indium gallium aluminum phosphide In₃Ga₂AlP₆ in Cm, [100] axis strained uniaxially by +1%; r²SCAN; distance from gallium to the furthest atom in its first coordination sphere 2.435 angstrom; mean transverse normal strain -0.218 %
scandium indium aluminum oxide ScIn₂AlO₆ in R3, ordering with R3 symmetry, 42% of pairs unlike; LAK; calculated E_gap 3.84 eV
zirconium tungsten molybdenum nitride ZrWMo₂N₄ in P-3m1; SevenNet-l3i5 (machine-learned potential) (remark: without LO-TO splitting); highest phonon wavenumber at q = 0 (without LO–TO splitting) 564 1/cm
gold cobalt bismuth oxide AuCo₂BiO₄ in C2/m; PET-OMat-S (machine-learned potential); bulk modulus B0 151 GPa
alpha-cristobalite silica; GGA-PBEsol (remark: without LO-TO splitting); highest phonon wavenumber at q = 0 (without LO–TO splitting) 1185 1/cm [lab value: highest zone-centre phonon = 1196 cm⁻¹ (powder, infrared spectroscopy)]
BaPb₃Al₂Bi₂O₁₂ in I4mm; SevenNet-0 (machine-learned potential); lowest ω_opt(Γ) (< 0 if imaginary) -134.1 1/cm
manganese silicon nitride in Cm, [001] axis strained uniaxially by -4.5%; SevenNet-0+D3(BJ) (machine-learned potential); volume 9.6 A^3/atom [lab value: unstrained MnSiN2 (Pna21): volume = 10.89 Å³/atom (diffraction)]
fcc beryllium; AM05 (remark: doubtful: it includes the strain energy of another functional's geometry); E − E_hcp 79.16 meV atom⁻¹
hafnium tin telluride HfSnTe₄, two-dimensional (2D) nanosheet; GGA-PBE; workfunction 5.23 eV
rock-salt gallium arsenide in Fm-3m; LDA; volume 18.3 A^3/atom [lab value: GaAs (F-43m): volume = 22.59 Å³/atom (diffraction)]
Mg₃FeSi₂O₈ in Pmc2₁; r²SCAN; maximum local spin moment 3.660 μB
V-Ga compound VGa₂ in P6₄22; rSCAN; ΔEf -0.05 eV/atom